{"compound": "SnCdSTe", "space_group": "R3m", "method": "rev-vdW-DF2", "energy of formation [eV/atom]": -0.41}
{"compound": "Li2PbNb2O7", "space_group": "I4/mmm", "method": "r²SCAN+rVV10", "energy of formation [eV/atom]": -2.57}
{"compound": "AlVSe4", "space_group": "I-4", "method": "PBEsol", "energy of formation [eV/atom]": -0.50}
{"compound": "TlGeI3", "space_group": "Pm-3m", "method": "PBEsol", "energy of formation [eV/atom]": -0.54}
{"compound": "spinel Co2TiO4", "space_group": "Fd-3m", "method": "PBEsol", "remark": "doubtful", "energy of formation [eV/atom]": -1.69, "lab value": "formation enthalpy = -1447 kJ/mol (298 K)"}
{"compound": "CaZrO3", "space_group": "P4mm", "method": "SevenNet-0 (machine-learned potential)", "energy of formation [eV/atom]": -3.16, "lab value": "CaZrO3 (Pnma): formation enthalpy = -1767 kJ/mol (298 K, Kubaschewski's thermochemical tables)"}
{"compound": "In3PAsSb", "space_group": "Cm", "method": "PBE+D3(BJ)", "energy of formation [eV/atom]": -0.13}
{"compound": "TlRbH2", "space_group": "P4/mmm", "method": "PBEsol", "energy of formation [eV/atom]": 0.19}